Computed values

- Ni4Ag3 (I4/mmm): PBEsol+SOC magnetization M 0.3 μB/atom
- CaTiBr5 (C2/c): DFT-r2SCAN (remark: doubtful) average electron effective mass 3.01 m0
- ScVO₃ (Pnma), -0.5% uniaxial strain along [010]: Hartree-Fock magnetization M 0.4 μB/atom
- SrPd₆Bi (Cmmm): vdW-DF3-opt1 (remark: doubtful: it includes the strain energy of another functional's geometry) formation energy -0.3 eV per atom
- Au₂BiSe (R3̄m): PET-OMAD-S (machine-learned potential) elastic constant C44 41.94 GPa, ν (Hill average) 0.404, longitudinal wave speed c_L in a polycrystal 3.000 km s⁻¹, speed of sound (shear waves, polycrystal) 1.203 km s⁻¹, Debye temperature from elastic constants 143.9 K
- ZnHg4Se2Te3 (I-4m2): DFT-HSE06 calculated E_gap 0.2 eV
- BaSrZr₂O₆ (Amm2): DFT-PBEsol formation energy -3.4 eV per atom
- L10 CoPt (P4/mmm), -1.5% biaxial strain in the (001) plane: HSE03 cell volume per atom 14 Å3/atom; vs experimental value: unstrained CoPt (P4/mmm): volume 13.34 Å³/atom (diffraction)
- Lu₄CuIn₃ (P4/mmm), +1.6% biaxial strain in the (001) plane: DFT-r2SCAN average in-plane stress (σ_xx + σ_yy)/2 (tensile > 0) 1.042 GPa
- Hf₂S₂SeTe (Cm), at 4 GPa: r2SCAN+D3(BJ) cell volume per atom 23 Å3/atom
- TiZr2Se3Te2S (Cm): rev-vdW-DF2 cell volume per atom 26 Å3/atom
- BaLa₂O₄ (Cmcm), +1.5% uniaxial strain along [100], other dimensions held: vdW-DF2 average electron effective mass 0.81 m0
- MgAg₂SnTe₃Se (Ama2): PET-OMat-S (machine-learned potential) bulk elastic modulus 36 GPa
- Zn₄AlGaO₇ (P6₃/mmc), +3% biaxial strain in the (0001) plane, other dimensions held: CHGNet 0.3.0+D3(BJ) (machine-learned potential) elastic strain energy 22.11 meV atom⁻¹, average in-plane stress (σ_xx + σ_yy)/2 (tensile > 0) 9.758 GPa
- TaCr₃S₈ (R3̄m), spins up-up-down: DFT (LDA) magnetization M 0.2 μB/atom
- BaLuTe₂F (P4/mmm): HSEsol calculated E_gap 1.5 eV
- tetragonal Sr₃Ru₂O₇, +1% biaxial strain in the (110) plane: DFT-r2SCAN cell volume per atom 13 Å3/atom; vs experimental value: unstrained Sr3Ru2O7 (I4/mmm): volume 12.96 Å³/atom (diffraction)
- Li₂Bi₂O₂SSe (P4mm): r2SCAN+D3(BJ) (remark: doubtful) reciprocal of the direction-averaged inverse hole effective mass 0.805 m0
- BiTe (F4̄3m): MS1 N(E) within ~0.4 eV of E_F 0.804 states/eV per atom, ΔE relative to the B1 phase 301.9 meV atom⁻¹
- ZrTi2NiSi4 (Pm), -3.6% biaxial strain in the (001) plane: PET-OMat-S (machine-learned potential) cell volume per atom 15 Å3/atom
- Sr₃Cu₂Fe₂O₅Se₂ (I4/mmm): DFT (LDA) N(E) within ~0.4 eV of E_F 0.357 states/eV per atom, spin polarization ratio near the Fermi energy -26.90 %, highest spin magnetic moment among all atomic sites 2.992 Bohr magnetons; vs experimental value: ordered moment 3.6 μB (for Fe, 2 K, neutron powder diffraction)
- Ta₅CN₄ (R3̄m), at 6 GPa: SOGGA11 N(E) within ~0.2 eV of E_F 0.350 states/eV per atom
- NiCo6Ag (P4/mmm), at 6 GPa: DFT-PBEsol magnetization M 1.3 μB/atom
- La₂OsIrSi₄ (Amm2): DFT-HSE06 (remark: doubtful: it includes the strain energy of another functional's geometry) formation energy -1.0 eV per atom